Computed values

Zr2HS3Br3 (Cm) by G0W0 from r²SCAN → least direct gap by G0W0 from r2SCAN 2.64 eV, excess of the least direct gap over the band gap by G0W0 from r2SCAN 0.02 eV
KAsH2 (C2), start: r²SCAN by G0W0 from r²SCAN → least direct gap by G0W0 from r2SCAN 4.19 eV, excess of the least direct gap over the band gap by G0W0 from r2SCAN 0.00 eV
Cs2TiN2 (Ibam, #72), start: r²SCAN by G0W0 from r²SCAN → least direct gap by G0W0 from r2SCAN 2.40 eV, excess of the least direct gap over the band gap by G0W0 from r2SCAN 0.23 eV
SnAsBr (P3m1, #156), start: r²SCAN by G0W0 from r²SCAN → least direct gap by G0W0 from r2SCAN 2.17 eV, excess of the least direct gap over the band gap by G0W0 from r2SCAN 0.00 eV
Cs2HgI2F2 (I4/mmm, #139), start: r²SCAN by G0W0 from r²SCAN → least direct gap by G0W0 from r2SCAN 4.36 eV, excess of the least direct gap over the band gap by G0W0 from r2SCAN 0.46 eV
CoRh(BO3)2 (R-3) by G0W0 from r²SCAN → least direct gap by G0W0 from r2SCAN 2.43 eV, excess of the least direct gap over the band gap by G0W0 from r2SCAN 0.04 eV
Ba2HfS4 (I4/mmm, #139), start: r²SCAN by G0W0 from r²SCAN → least direct gap by G0W0 from r2SCAN 2.27 eV, excess of the least direct gap over the band gap by G0W0 from r2SCAN 0.16 eV
TiRuTe (F-43m), start: r²SCAN by G0W0 from r²SCAN → least direct gap by G0W0 from r2SCAN 1.52 eV, excess of the least direct gap over the band gap by G0W0 from r2SCAN 0.31 eV
BaSrHf2O6 (Cmcm, #63) by G0W0 from r²SCAN → least direct gap by G0W0 from r2SCAN 6.05 eV, excess of the least direct gap over the band gap by G0W0 from r2SCAN 0.04 eV
LuAc2AlO6 (Fm-3m, #225), start: r²SCAN by G0W0 from r²SCAN → least direct gap by G0W0 from r2SCAN 5.42 eV, excess of the least direct gap over the band gap by G0W0 from r2SCAN 0.02 eV
HgGaAlSe4 (I-4, #82) by G0W0 from r²SCAN → least direct gap by G0W0 from r2SCAN 2.33 eV, excess of the least direct gap over the band gap by G0W0 from r2SCAN 0.00 eV
Ba2Mg2SnN4 (Ibam, #72), start: r²SCAN by G0W0 from r²SCAN → least direct gap by G0W0 from r2SCAN 2.91 eV, excess of the least direct gap over the band gap by G0W0 from r2SCAN 0.00 eV
Cs4BeSb2 (R-3m, #166) by G0W0 from r²SCAN → least direct gap by G0W0 from r2SCAN 2.40 eV, excess of the least direct gap over the band gap by G0W0 from r2SCAN 0.18 eV
CaGeN2 (I-42d), start: r²SCAN by G0W0 from r²SCAN → least direct gap by G0W0 from r2SCAN 4.33 eV, excess of the least direct gap over the band gap by G0W0 from r2SCAN 0.00 eV
SiN (Cmc21, #36), start: r²SCAN by G0W0 from r²SCAN → least direct gap by G0W0 from r2SCAN 3.96 eV, excess of the least direct gap over the band gap by G0W0 from r2SCAN 0.75 eV
BaCaSi (Pnma, #62), start: r²SCAN by G0W0 from r²SCAN → least direct gap by G0W0 from r2SCAN 0.73 eV, excess of the least direct gap over the band gap by G0W0 from r2SCAN 0.00 eV
TiH4As2O9 (I4, #79), start: r²SCAN by G0W0 from r²SCAN → least direct gap by G0W0 from r2SCAN 6.50 eV, excess of the least direct gap over the band gap by G0W0 from r2SCAN 0.03 eV
KNaB10C2 (I4/m, #87) by G0W0 from r²SCAN → least direct gap by G0W0 from r2SCAN 2.37 eV, excess of the least direct gap over the band gap by G0W0 from r2SCAN 0.00 eV
K2HfS2F2 (C2/m, #12), start: r²SCAN by G0W0 from r²SCAN → least direct gap by G0W0 from r2SCAN 3.97 eV, excess of the least direct gap over the band gap by G0W0 from r2SCAN 0.08 eV
half-Heusler LiZnAs (F-43m, #216) by G0W0 from r²SCAN → least direct gap by G0W0 from r2SCAN 1.72 eV, excess of the least direct gap over the band gap by G0W0 from r2SCAN 0.00 eV; vs experiment: band gap = 1.51 eV (300 K, optical absorption edge)
BaCaBe4As4 (P-3m1) by G0W0 from r²SCAN → least direct gap by G0W0 from r2SCAN 1.39 eV, excess of the least direct gap over the band gap by G0W0 from r2SCAN 0.60 eV
Bi4O7 (Pnma), start: r²SCAN by G0W0 from r²SCAN → least direct gap by G0W0 from r2SCAN 1.79 eV, excess of the least direct gap over the band gap by G0W0 from r2SCAN 0.00 eV; vs experiment: Bi4O7 (P-1): band gap = 1.89 eV (optical gap quoted from earlier work)
NaLuSn (F-43m) by G0W0 from r²SCAN → least direct gap by G0W0 from r2SCAN 1.35 eV, excess of the least direct gap over the band gap by G0W0 from r2SCAN 0.09 eV
PtO2 (Pnma, #62) by G0W0 from r²SCAN → least direct gap by G0W0 from r2SCAN 2.18 eV, excess of the least direct gap over the band gap by G0W0 from r2SCAN 0.23 eV